Simulation summary

LuHf2TaO8 (P1)
functional: DFT (r2SCAN)
cell volume per atom: 11.8 Å3/atom

LiCd2AlS4 (I-42m)
functional: HSEsol
cell volume per atom: 21.9 Å3/atom

LiMoCl4 (P2/c)
functional: r2SCAN+rVV10
cell volume per atom: 21.9 Å3/atom

V3Fe4Cu (Cmmm)
functional: DFT (r2SCAN)
cell volume per atom: 12.1 Å3/atom

Sr4Ni3O9 (C2)
functional: DFT (r2SCAN)
cell volume per atom: 12.6 Å3/atom

SrPt5Si3 (Cmcm)
functional: DFT (r2SCAN)
cell volume per atom: 17.4 Å3/atom

Ba2LaVO6 (Cmc2_1)
functional: DFT-PBE
cell volume per atom: 18.9 Å3/atom

Lu4Pt3Sb4 (P-43m)
functional: r2SCAN+rVV10
cell volume per atom: 23.6 Å3/atom

Ba3Tm2O6 (R-3c)
functional: hybrid DFT (HSE06)
cell volume per atom: 17.4 Å3/atom

Zr3As2 (Pnma)
functional: DFT (r2SCAN)
cell volume per atom: 20.2 Å3/atom

Ba3CuCoVO8 (Cm)
functional: DFT (r2SCAN)
cell volume per atom: 15.4 Å3/atom

calcite-type GaBO3
functional: DFT (r2SCAN)
cell volume per atom: 8.6 Å3/atom
lab value: volume 8.53 Å³/atom (100 K, diffraction)

tetragonal Fe2B (I4/mcm)
functional: DFT-PBE
cell volume per atom: 9.0 Å3/atom
lab value: volume 9.24 Å³/atom (diffraction)

Li2CoCl4 (Cmmm)
functional: DFT (r2SCAN)
cell volume per atom: 19.0 Å3/atom

Sr3Bi2Fe2O9 (Fmm2)
functional: DFT (r2SCAN)
cell volume per atom: 15.0 Å3/atom

AgF2 (Cmce)
functional: DFT (r2SCAN)
cell volume per atom: 14.0 Å3/atom
lab value: AgF2 (Pbca): volume 13.80 Å³/atom (diffraction)